* tetragonal Au₂K₃O₂Rb₃ in P4̄m2, no. 115: AM05 volume 31.3 Å³ per atom
* Li7Ge2 in Cmmm: AM05 volume 15.1 Å³ per atom
* orthorhombic Ge₂N₂O in Cmc2₁, no. 36: GGA-PBE volume 14.3 Å³ per atom; vs experiment: volume 13.68 Å³/atom (diffraction)
* GaAl4As5 in Imm2: GFN1-xTB (tight binding) volume 22.1 Å³ per atom
* orthorhombic O₁₅Pb₅V₄Zr in Pmm2, no. 25: PBE+U volume 14.7 Å³ per atom
* HfZr in P-6m2, -3% biaxial strain in the (0001) plane: r²SCAN volume 22.0 Å³ per atom
* ilmenite-type GeMnO₃ in R3̄, no. 148, -3.6% uniaxial strain along [0001]: r²SCAN volume 10.2 Å³ per atom; vs experiment: unstrained GeMnO3 (Pbca): volume 12.07 Å³/atom (diffraction)
* orthorhombic GeSiTi in F222, no. 22, -3% uniaxial strain along [001]: GGA-PBE volume 14.9 Å³ per atom
* In2Ga2NAs3 in R3m: r²SCAN volume 22.2 Å³ per atom
* Bi3SbTe6 in R3m, -0.5% biaxial strain in the (0001) plane: GFN1-xTB (tight binding) volume 30.1 Å³ per atom
* tetragonal NaO₂STa in P4/mmm, no. 123, -1% biaxial strain in the (110) plane: r²SCAN volume 15.1 Å³ per atom
* CuAu-ordered AsGa₂Sb, -1% uniaxial strain along [001]: CHGNet 0.3.0+D3(BJ) (machine-learned potential) volume 25.1 Å³ per atom